DFT results

r²SCANh gives triclinic La₇InAl₇TiO₂₄ [P1] a calculated bandgap of 2.46 eV. DFT-r2SCAN gives A15 trimolybdenum silicide(321) surface [Pm3̄n] a surface energy of 2.94 J m⁻². In experiments on CdAl2Se4 (I-4), the band gap is 2.95 eV (single crystal, 295 K, transmittance and reflectance). DD-r²SCANH with spin-orbit coupling predicts that defect chalcopyrite cadmium aluminum selenide has a calculated bandgap of 3.54 eV. r²SCANh gives cubic Nb₃Sb₂Te₅ [I4̄3m] a calculated bandgap of 1.43 eV. DFT-r2SCAN predicts that orthorhombic SmIr₂B₂ [Fddd] (remark: 4f moments left out) has a net spin moment of 0.00 Bohr magnetons per atom. DFT-r2SCAN predicts that cubic La₄Ge₃ [I4̄3d] has a V/N of 29.6 Å^3/atom. DFT-r2SCAN gives orthorhombic V₉Mo [Cmmm] a mass density of 6.82 g/cm3, a decomposition energy (negative if stable) of 30 meV atom⁻¹, a cohesive energy per atom of 4.79 eV atom⁻¹ and a total density of states (TDOS) at EF of 1.50 per eV per atom. r²SCAN+D4 predicts that triclinic Al₈C₃₂PN₁₅H₃₂Br₂₄ [P1] has an enthalpy of formation of -0.39 eV atom⁻¹. When HgTe (F-43m) is measured, the shear modulus is 14.7 GPa and the Young's modulus is 39.4 GPa (290 K, Hill average from single-crystal stiffnesses). DFT-r2SCAN predicts that zincblende mercury(II) telluride has a shear modulus of elasticity of 14 GPa and a Young's modulus of 37 GPa. DFT-HSE06 gives BaSrZnS3 [Pnma] an enthalpy of formation of -1.85 eV atom⁻¹. DFT-PBEsol gives rocksaline MgMoN₂ a K0 of 261 GPa. PBE0 gives monoclinic InNb₃O₉ [P2₁] an Eg (PBE0) of 5.05 eV.